Task: estimate the HSE06 result for Ti$_6$AgGa (P-6m2) (remark: doubtful: it includes the strain energy of another functional's geometry).
Answer: enthalpy of formation -0.05 eV atom⁻¹

Q: What does LDA give for Al$_5$N$_2$As$_3$ (R3m) (with the lattice vectors of Al$_5$N$_2$P$_3$)?
A: The density of electronic states g(E) within roughly 0.2 eV on either side of the Fermi level is 0.119 states/eV per atom.

Task: estimate the PET-OMat-S (machine-learned potential) result for ScAgSeTe (R-3m).
Answer: enthalpy of formation -0.89 eV atom⁻¹

Q: What does HISS give for Rb$_2$HfBr$_4$I$_2$ (C2/m) (-1.2% [010] uniaxial strain)?
A: The calculated E$_g$ (direct) is 4.342 eV.

Task: estimate the RPA@r2SCAN result for BaHgSn (P-6m2) (remark: doubtful: it includes the strain energy of another functional's geometry).
Answer: enthalpy of formation -0.62 eV atom⁻¹

Q: What does LDA give for AlPSnS (P3m1)?
A: The volume is 23.1 Å³/atom.

Q: What does PBEsol give for CdP2 (P63/mmc) (remark: without LO-TO splitting)?
A: The highest phonon wavenumber at q = 0 (without LO–TO splitting) is 533 1/cm.
In experiments on CdP2 (P43212), the highest zone-centre phonon is 465.7 cm⁻¹ (single crystal, infrared reflectance).

Task: estimate the rVV10 result for t-Se (remark: doubtful).
Answer: 300 K lattice thermal conductivity (LTC) transverse to the c axis 1.520 W m-1 K-1
Experimentally, it has a thermal conductivity of 0.0137 W/(cm K) (in the basal plane, 273.2 K).

Q: What does PBEsol give for TaV$_3$C$_2$N$_2$ (P3m1)?
A: The electron-phonon resistivity at 300 K is 68.6 μΩ·cm.

Q: What does HSE06 give for NaInSnF6 (P312) (+1% biaxial strain in the (0001) plane)?
A: The volume is 19.2 Å³/atom.

Task: estimate the HSE06 result for YSc2AlInN5 (Cm) (remark: doubtful: it includes the strain energy of another functional's geometry).
Answer: mixing energy relative to YSc$_2$In$_2$N$_5$ and YSc$_2$Al$_2$N$_5$ in the Cm structure 19.02 meV atom⁻¹

Q: What does HSEsol give for Al$_2$Ga$_2$TiO$_8$ (C2/m)?
A: The calculated bandgap energy is 4.42 eV.

Task: estimate the r2SCAN result for Sr$_3$AlO (Pm-3m).
Answer: mass per unit volume 3.667 g/cm^3, average nearest-neighbour interatomic distance 2.801 angstrom, lattice parameter a 5.174 angstrom and mean bond length between the Al site and its 12 nearest neighbours 3.659 angstrom

Task: estimate the TPSSh result for KLiCdS$_2$ (P3m1).
Answer: calculated E$_g$ (direct) 2.478 eV

Task: estimate the EV93 result for BaSrMgMoO$_6$ (F-43m).
Answer: average ε$_∞$ 4.617, mean long-wavelength refractive index 2.149 and birefringence (n$_e$ − n$_o$) 0.000

Task: estimate the PBEsol result for Ga$_5$AlP$_6$ (P3m1).
Answer: enthalpy of formation -0.44 eV atom⁻¹

Q: What does PBEsol give for CoSi$_2$ (I4/mcm)?
A: The mass per unit volume is 5.389 g/cm^3, the average nearest-neighbour interatomic distance is 2.373 angstrom, the lattice parameter a is 5.434 angstrom, the unit-cell parameter c is 4.804 angstrom and the mean bond length between the Si site and its 15 nearest neighbours is 2.726 angstrom.
In experiments on CoSi2 (CaF2 type, Fm-3m), the density is 4.92 g/cm³.

Task: estimate the SevenNet-l3i5 (machine-learned potential) result for CoAg$_2$SnTe$_4$ (I-42m) (remark: not the ground state).
Answer: lowest optical-branch frequency at the BZ center (negative for an imaginary mode) 25.27 1/cm

Task: estimate the PBEsol result for Pb$_3$Ga$_3$Ge$_2$SbO$_{14}$ (P321).
Answer: volume 13.8 Å³/atom

Q: What does WC give for ordered AlP$_{0.5}$Sb$_{0.5}$ (Pmc2$_1$) (under 2 GPa)?
A: The calculated bandgap energy is 0.78 eV.

Q: What does LDA give for TiRhPtIn (I-4m2)?
A: The volume is 15.3 Å³/atom.

Task: estimate the RPA@r2SCAN result for NbNiCuAl (F-43m).
Answer: enthalpy of formation -0.28 eV atom⁻¹

Q: What does SOGGA11-X give for LiCa$_4$Ga$_3$N$_6$ (Im-3m)?
A: The calculated E$_g$ (direct) is 3.864 eV.

Q: What does PBEsol give for Mg$_5$InSi (P4/mmm) (remark: doubtful: the k-mesh, or the interpolation on it, may be too coarse)?
A: The density of electronic states g(E) within roughly 0.2 eV on either side of the Fermi level is 0.336 states/eV per atom.